DFT (LDA) run on ScN (#225), uniaxial strain ∥ [111]: -2% finished: cell length a = 4.411 Å, calculated density = 4.565 g/cc, nearest-neighbor distance averaged over all atoms = 2.205 Å, minimum first-shell distance around N = 2.205 Å, largest N–ligand distance in the first coordination shell = 2.205 Å, mean transverse normal strain = 0.409 % [observed: unstrained ScN (Fm-3m): density = 4.2 g/cm³; unstrained ScN (rock-salt, Fm-3m): a = 4.51 Å]
DFT-PBEsol run on BaCdPF (#129) finished: cell length a = 4.297 Å, unit cell dimension c = 9.359 Å, calculated density = 5.760 g/cc, nearest-neighbor distance averaged over all atoms = 2.652 Å [observed: a = 4.33 Å (powder)]
PBE+U run on RbEu2Ta3O10 (#123) finished: cell length a = 3.964 Å, unit cell dimension c = 15.50 Å
DFT-PBEsol run on valentinite (Sb2O3), biaxial ε∥ = +4.5%, (001) plane finished: cell length a = 5.124 Å, b = 12.81 Å, unit cell dimension c = 5.363 Å, calculated density = 5.499 g/cc, nearest-neighbor distance averaged over all atoms = 2.016 Å, minimum first-shell distance around Sb = 2.004 Å [observed: Sb2O3 (beta, orthorhombic valentinite, Pccn): a = 4.891, b = 12.43, c = 5.406 Å (20 K, powder neutron diffraction, on the paper's own axes); unstrained Sb2O3 (valentinite, Pccn): density = 5.76 g/cm³]
PBE+U run on Na2CrSiO5 (#59) finished: cell length a = 6.331 Å, b = 6.619 Å, unit cell dimension c = 5.178 Å
DFT-PBEsol run on ordered Mg0.6Zn0.4O (#166), uniaxial strain ∥ [0001]: +3% finished: cell length a = 2.982 Å, unit cell dimension c = 37.63 Å, calculated density = 4.876 g/cc, nearest-neighbor distance averaged over all atoms = 2.121 Å, minimum first-shell distance around Mg = 2.111 Å, largest Mg–ligand distance in the first coordination shell = 2.127 Å
DFT-r2SCAN run on W2MoGe3Si3 (#107) finished: cell length a = 3.267 Å, unit cell dimension c = 24.01 Å, calculated density = 9.927 g/cc, nearest-neighbor distance averaged over all atoms = 2.611 Å, minimum first-shell distance around W = 2.594 Å, largest W–ligand distance in the first coordination shell = 2.812 Å
DFT-PBEsol run on GaB2N3 (#44) finished: cell length a = 2.724 Å, b = 8.232 Å, unit cell dimension c = 3.963 Å, calculated density = 4.984 g/cc, nearest-neighbor distance averaged over all atoms = 1.621 Å, minimum first-shell distance around N = 1.561 Å